Computed values

PET-OMAD-S (machine-learned potential) predicts that cubic gallium nitride (biaxially strained by +2.4% in the (110) plane) has a mean atomic volume of 11.8 Å³/atom. Experiment gives unstrained GaN (P63mc) a volume of 11.52 Å³/atom (diffraction). r²SCAN predicts that InSn3 (space group #139) has a mean atomic volume of 27.0 Å³/atom.